Li3AuS2 (Ibam): calculated and measured properties

### Volume
| source | value | notes |
|---|---|---|
| PBE | 17.33 Å³/atom | calculated |
| r2SCAN+D4 | 16.85 Å³/atom | calculated |
| r2SCAN+rVV10 | 16.82 Å³/atom | calculated |
| PET-OMAD-S (machine-learned potential) | 16.62 Å³/atom | calculated |
| HSE06+D3 | 15.72 Å³/atom | calculated |
| HSEsol | 16.63 Å³/atom | calculated |
| r2SCAN | 17.09 Å³/atom | calculated |
| HSE06 | 17.09 Å³/atom | calculated |
| PBEsol | 16.91 Å³/atom | calculated |
| lab | 17.04 Å³/atom | 153 K, diffraction |